Formula	Symmetry	Case	Method	Remark	Result	expt.
Al₂Pt₈Rh	No. 12	-	HSE06	doubtful: it includes the strain energy of another functional's geometry	formation energy from the elements -0.57 eV/atom	-
Al₂Cu₅	No. 166	-	PBEsol	-	electronic DOS in a window of about ±0.2 eV centered on the Fermi energy 0.282 states/eV per atom; GH 54.45 GPa; polycrystalline Young's modulus (Hill) 144.4 GPa; second-order elastic constant C11 211.2 GPa; second-order elastic constant C12 100.1 GPa; second-order elastic constant C13 89.47 GPa	-
K₅HBr₄	No. 139	-	PBEsol	-	GH 8.31 GPa; polycrystalline Young's modulus (Hill) 21.03 GPa; second-order elastic constant C11 25.48 GPa; second-order elastic constant C12 14.93 GPa; second-order elastic constant C13 4.66 GPa	-
Sn₃Al₂Zn₃N₈	No. 81	neutral missing tin atom (VSn) (site 2 of 2), 32 atoms per supercell	r²SCAN	doubtful	total spin moment per cell 4 Bohr magnetons; largest single-site spin moment (m_max) 0.600 Bohr magnetons	-
MgZn2Se3	I-4m2	(100) surface, 10.1 Å film	PET-OMat-S (machine-learned potential)	-	surface energy σ 0.35 J m-2	-
Ir₃CoCr₄C₂	No. 8	-	PBEsol	-	mean atomic volume 10.8 Å³ per atom	-
MoCo2	-	(001) film, about 8 Å thick ({0001} on the underlying hexagonal axes), with Al for the outermost Co	HSE06	-	calculated band gap 0.00 eV	-
tetragonal Ru₂Si₃	No. 116	-	MACE-MPA-0 (machine-learned potential)	-	mean atomic volume 13.9 Å³ per atom	volume 13.47 Å³/atom (diffraction)
CsAsS₃	No. 71	-	r²SCAN	-	compression modulus 9 GPa	-
BaCF	No. 12	arsenic-for-carbon substitution (AsC), 1/8 substitution	MS1	-	calculated widest DOS gap near the Fermi level EF 1.917 eV; calculated energy gap between occupied and unoccupied states 0.391 eV	-
Al₄CdSb₂As₂Se	No. 6	-	HSE06	doubtful: it includes the strain energy of another functional's geometry	formation energy from the elements -0.50 eV/atom	-
ReNb₂TaS₈	No. 44	arsenic-for-sulfur substitution (AsS) (site 3 of 4), 1/16 substitution	r2SCAN+D3(BJ)	-	electronic DOS in a window of about ±0.4 eV centered on the Fermi energy 0.390 states/eV per atom	-